| crystal | space group | case | experiment | theory | remark | result |
|---|---|---|---|---|---|---|
| Li4ZrTiSi2O10 | P4mm | -1.2% biaxial strain in the (001) plane | - | DFT-PBEsol | - | atomic volume 10 A^3/atom |
| Ag1 O1 | P4_2/mmc | - | Ag1 O1 (P21/c): band gap = 1.0 eV (lower end of a quoted experimental range) | HSE06+D3(BJ) | - | calculated Eg 0.0 eV |
| Pt3Pd2Ni3Si4 | Pm | +0.5% uniaxial strain along [001] | - | MACE-MPA-0 (machine-learned potential) | - | strain energy per atom 0.153 meV atom⁻¹; uniaxial stress (+ tensile, − compressive) 0.748 GPa |
| CsCl-type CsBr | Pm-3m | at 1 GPa | CsBr (CsCl type, Pm-3m) at ambient pressure: a = 4.296 Å; CsBr (Pm-3m) at ambient pressure: density = 4.44 g/cm³ (Tl-activated scintillator) | DFT-r2SCAN | - | lattice parameter a 4.246 angstrom; crystal density 4.617 g/cm3; nearest-neighbor distance averaged over all atoms 3.677 angstrom; minimum first-shell distance around Cs 3.677 angstrom; distance from cesium to the furthest atom in its first coordination sphere 3.677 angstrom; (V − V0)/V0 -5.418 % |
| HfCoSi | F-43m | - | - | DFT-r2SCAN | - | atomic volume 16 A^3/atom |
| Pt2In3Ga | P-4m2 | +1% uniaxial strain along [100] | - | DFT-PBE | - | length of lattice vector c 6.366 angstrom; crystal density 10.35 g/cm3; nearest-neighbor distance averaged over all atoms 2.736 angstrom; minimum first-shell distance around Pt 2.701 angstrom; distance from platinum to the furthest atom in its first coordination sphere 2.811 angstrom; mean ε_trans -0.408 % |
| Li1 S2 Zr1 | R3m | - | - | PET-OMat-S (machine-learned potential) | - | lowest zone-center optical phonon frequency (negative if imaginary) 170.0 cm-1 |
| lonsdaleite (C) | - | under biaxial strain of -2% in the (0001) plane | - | DFT-PBEsol | doubtful | strain energy per atom 19.60 meV atom⁻¹ |
| C54 TiSi2 | Fddd | under biaxial strain of -1.2% in the (001) plane | unstrained TiSi2 (Fddd): volume = 14.14 Å³/atom (diffraction) | DFT-PBE | - | atomic volume 14 A^3/atom |
| Ni1 Si1 | Pmmn | under biaxial strain of +3.6% in the (010) plane | unstrained Ni1 Si1 (Pnma): volume = 12.15 Å³/atom (diffraction) | DFT-PBEsol | - | atomic volume 12 A^3/atom |
| N2 O1 Si1 Ti1 | P2_1 | under biaxial strain of +3% in the (001) plane | - | PET-OMat-S (machine-learned potential) | - | atomic volume 15 A^3/atom |
| FeNi2TeO6 | R3 | +1% biaxial strain in the (0001) plane | - | DFT-PBE | not the ground state; doubtful | electronic density of states near the Fermi level (within about 0.2 eV) 0.253 states/eV per atom; degree of spin polarisation around EF -91.22 %; highest spin magnetic moment among all atomic sites 3.829 μB; strain energy per atom 1.817 meV atom⁻¹ |